DFT results

compound  space group  case  functional  remark  result  experiment
GeSi2N4  P21/m  In substituting for Ge, 1 in 4  HSEsol  doubtful  net spin moment of the cell 1 μB  -
HfSnS4  C2/m, no. 12  isolated sheet, 3 layers  PBEsol  -  electron affinity 6.46 eV  -
alpha-quartz GeO2  P3221, no. 154  -  r2SCAN  doubtful: it includes the strain energy of another functional's geometry  energy of formation -1.72 eV/atom  formation enthalpy = -1.904 eV/atom (hexagonal, 298 K)
B2AlP2Sb  P3m1, no. 156  Ge-for-Sb substitution, 1 in 4  PBE+D3(BJ)  -  calculated gap between filled and empty levels 0.000 eV  -
SnSiGe2  P-4m2, no. 115  -  PBEsol  -  density of states within about 0.4 eV of the Fermi level 0.066 states/eV per atom  -
GeZrO4(010) surface  P21/m, no. 11  7.4 Å film  rigid-ion Morse (force field)  -  surface energy 1.40 J/m2  -
rutile TiO2  P42/mnm, no. 136  -  SevenNet-0+D3(BJ) (machine-learned potential)  -  energy of formation -3.09 eV/atom  formation enthalpy = -3.26 eV/atom (rutile, 298 K)
cubic perovskite CsCdF3  Pm-3m  -  PET-MAD-S 1.6 (machine-learned potential)  -  shear modulus (Hill average) 26.73 GPa; Young's modulus (Hill average) 70.14 GPa; elastic constant C11 106.6 GPa; elastic constant C12 39.90 GPa; elastic constant C44 23.05 GPa  shear modulus = 28.04 GPa (cubic perovskite, 298 K, Hill average of single-crystal elastic constants, ultrasonic pulse), C11 = 107.8 GPa (elastic wave velocities), C12 = 40.5 GPa (elastic wave velocities), C44 = 25 GPa (elastic wave velocities)
BaSrSi4  C2221, no. 20  -  PET-MAD-S 1.6 (machine-learned potential)  -  bulk modulus 56 GPa  -
ScCu2InO4  P-3m1, no. 164  -  MACE-MPA-0 (machine-learned potential)  -  elastic constant C44 15.24 GPa  -
Ta  Im-3m, no. 229  substitutional Zr, 1 in 32  PET-OMat-S (machine-learned potential)  -  substitution energy 0.52 eV  -
MoSeTe  P63mc, no. 186  isolated sheet, 1 layer  r2SCAN  -  hole mass (harmonic mean over directions) 0.758 m_e  -